DFT-r2SCAN run on YSbF8 (space group P21/m) finished: electronic band gap at the r2SCAN level without SOC = 4.77 eV
DFT-r2SCAN run on HfPd6Au5 (space group Cmmm) finished: average volume per atom = 16.3 Å^3/atom
DFT-r2SCAN run on CrCoIr6 (space group P4/mmm) finished: real part of the dielectric constant at a wavelength of 633 nm = -10, imaginary relative permittivity (2nk) at 633 nm = 39
DFT-r2SCAN run on Mg4Rh2Y (space group P4_2/mnm) finished: average volume per atom = 19.6 Å^3/atom
DFT-r2SCAN run on MgRhSi (space group Pnma) finished: 44 component of the elastic stiffness tensor in Voigt notation = 52.8 GPa, 55 component of the elastic stiffness tensor in Voigt notation = 60.6 GPa, 66 component of the elastic stiffness tensor in Voigt notation = 50.1 GPa
r2SCAN+U run on Mn5W(PO4)6 (space group P1) finished: 11 component of the elastic stiffness tensor in Voigt notation = 137 GPa, 12 component of the elastic stiffness tensor in Voigt notation = 84.2 GPa, 13 component of the elastic stiffness tensor in Voigt notation = 63.9 GPa, 22 component of the elastic stiffness tensor in Voigt notation = 170 GPa, 23 component of the elastic stiffness tensor in Voigt notation = 75.7 GPa, 33 component of the elastic stiffness tensor in Voigt notation = 154 GPa
r2SCAN+U+rVV10 run on Cl7SeTi3 (space group P3) finished: magnetic moment on the titanium atom = 0.82 Bohr magnetons, magnetic moment on the selenium atom = -0.03 Bohr magnetons
DFT-r2SCAN run on InNi2PdSc4 (space group R-3m) finished: average volume per atom = 17.9 Å^3/atom
DFT-HSE06 run on Cs2KNaTe2 (space group Ibam) finished: calculated direct band gap = 2.98 eV, bandgap calculated with spin–orbit coupling (SOC) = 2.63 eV, calculated minimum direct band gap with spin-orbit coupling = 2.74 eV
r2SCAN+rVV10 run on GaI6In3Tl2 (space group C2/m) finished: mean net atomic charge of Tl from Bader analysis = 0.57 e, mean net atomic charge of In from Bader analysis = 0.63 e, mean net atomic charge of Ga from Bader analysis = 0.56 e, mean net atomic charge of I from Bader analysis = -0.60 e
r2SCAN+rVV10 run on Na2Se5Si2 (space group Cmcm) finished: mean net atomic charge of Na from Bader analysis = 0.87 e, mean net atomic charge of Si from Bader analysis = 2.24 e, mean net atomic charge of Se from Bader analysis = -1.25 e
DFT-r2SCAN run on Al4CaNb2 (space group I4/mmm) finished: free-carrier plasma frequency = 4.42 eV, square root of the mean-square Fermi velocity = 4.22 ×10⁵ m/s, electrical resistivity times electron MFP = 11.7 ×10⁻¹⁶ Ω m², ωp,min = 4.04 eV, maximum plasma energy ħω_p = 5.11 eV, best-axis ρλ = 9.02 ×10⁻¹⁶ Ω m²
DFT-r2SCAN run on C4N6Ni (space group P4_2/mnm) finished: magnetic moment on the nickel atom = 1.66 Bohr magnetons; vs observed: C4N6Ni (Pnnm): ordered moment 2.21 μB (for Ni, neutron powder diffraction)
r2SCAN+rVV10 run on ordered MoTe1.5Se0.5 (space group Pm) finished: total solar absorptance of an opaque surface = 60 %, fraction of daylight transmitted by a 10-nm-thick film = 35 %, width of the hyperbolic region = 0.00 eV, average interband dielectric loss factor ε″ over the 800–2500 nm band = 11
DFT-r2SCAN run on NdPtSn (space group Pnma) finished: formation enthalpy = -1.14 eV atom⁻¹
DFT-r2SCAN run on AcNa2NpO6 (space group P2_1/c) finished: formation energy relative to the convex hull = 47 meV atom⁻¹, cohesive energy = 5.46 eV atom⁻¹, theoretical density = 6.69 g/cc, formation energy per atom including spin-orbit coupling = -2.796 eV atom⁻¹
r2SCAN+U run on Cs2O8P2U (space group P-3m1) finished: hole effective mass mh* in the (001) plane = 6.5 mₑ
DFT-r2SCAN run on Hf2NiV3 (space group R-3m) finished: dNN(V–V) = 2.51 angstrom, nearest-neighbour V–Ni distance = 2.58 angstrom, nearest-neighbour Hf–Ni distance = 2.94 angstrom
DFT-r2SCAN run on Cu4Ge2Si2Y3 (space group Immm) finished: lightness in the CIE L*a*b* color space = 74, CIE a* = 2, CIELAB b* = -1, C*ab = 3
DFT-r2SCAN run on HoInPt4 (space group F-43m) finished: per-atom electron population of the occupied In(5p) states = 1.9, centre of gravity of the occupied In 5p states with respect to the Fermi energy = -4.29 eV
DFT-r2SCAN run on Y3Rh4Zn4 (space group Immm) finished: lightness in the CIE L*a*b* color space = 84, CIE a* = 0.00, CIELAB b* = 1, C*ab = 1
DFT-r2SCAN run on Ni8As2P (space group Immm) finished: per-atom electron population of the occupied Ni(3d) states = 8.9, centre of gravity of the occupied Ni 3d states with respect to the Fermi energy = -2.19 eV, per-atom electron population of the occupied As(4s) states = 1.6, centre of gravity of the occupied As 4s states with respect to the Fermi energy = -13.02 eV, per-atom electron population of the occupied As(4p) states = 3.8, centre of gravity of the occupied As 4p states with respect to the Fermi energy = -5.66 eV
DFT-r2SCAN run on HfIr2LaTa (space group I-4m2) finished: per-atom electron population of the occupied La(5d) states = 2.2, centre of gravity of the occupied La 5d states with respect to the Fermi energy = -2.33 eV, per-atom electron population of the occupied La(4f) states = 0.2, centre of gravity of the occupied La 4f states with respect to the Fermi energy = -2.06 eV, per-atom electron population of the occupied Hf(5d) states = 3.0, centre of gravity of the occupied Hf 5d states with respect to the Fermi energy = -2.77 eV
DFT-r2SCAN run on Al3CuLa2 (space group Fmmm) finished: free-carrier plasma frequency = 2.83 eV, square root of the mean-square Fermi velocity = 2.98 ×10⁵ m/s, electrical resistivity times electron MFP = 20.2 ×10⁻¹⁶ Ω m², ωp,min = 2.69 eV, maximum plasma energy ħω_p = 2.91 eV, best-axis ρλ = 16.9 ×10⁻¹⁶ Ω m²